First-principles data

Compound & Space group & lab value & Method & Volume [Å³/atom] \\
\hline
C15 HfCo2 & Fd-3m & volume 13.68 Å³/atom (diffraction) & HSE06 hybrid DFT & 15 \\